DFT results

Ba2BiNbO6 (space group P4/mmm), at 10 GPa by DFT-PBEsol → volume 15 Å³/atom
LaPtBi (space group P-6m2), at 2 GPa by WC → volume 25 Å³/atom
CuMnSb (space group I-4m2) by DFT-PBEsol → volume 18 Å³/atom
Pb2Sn2Se3S (space group I4/mmm), at 2 GPa by DFT-PBE → volume 27 Å³/atom
alpha-quartz SiO2 (space group P3_221), -1% biaxial strain in the (0001) plane by DFT-r2SCAN → volume 12 Å³/atom [lab value: unstrained SiO2 (P3221): volume = 12.57 Å³/atom (diffraction)]
PbSi2C2Sn (space group Imm2) by DFT-r2SCAN → volume 17 Å³/atom
NbTi3Si4 (space group Pmmm), +1.5% biaxial strain in the (100) plane by PW91 → volume 15 Å³/atom
orthorhombic CsPbBr3 by CHGNet 0.3.0 (machine-learned potential) → volume 40 Å³/atom [lab value: volume = 39.66 Å³/atom (293 K, diffraction)]